How well do first-principles methods describe MnPd (Pm-3m)?

### Volume
| source | value | notes |
|---|---|---|
| measured | 15.63 Å³/atom | diffraction |
| B3LYP | 15.86 Å³/atom | calculated |
| optB86b-vdW | 14.22 Å³/atom | calculated |
| rVV10 | 14.79 Å³/atom | calculated |
| MS2 | 14.32 Å³/atom | calculated |
| r2SCAN+rVV10 | 14.49 Å³/atom | calculated |
| PBE0 | 15.28 Å³/atom | calculated |
| DFT-r2SCAN | 14.73 Å³/atom | calculated |
| BLYP | 15.4 Å³/atom | calculated |
| BEEF-vdW | 15.24 Å³/atom | calculated |
| DFT-PBE | 14.61 Å³/atom | calculated |
| DFT-PBEsol | 13.84 Å³/atom | calculated |
| r2SCAN+D4 | 14.57 Å³/atom | calculated |
| DFT-HSE06 | 15.28 Å³/atom | calculated |
| DFT (LDA) | 13.25 Å³/atom | calculated |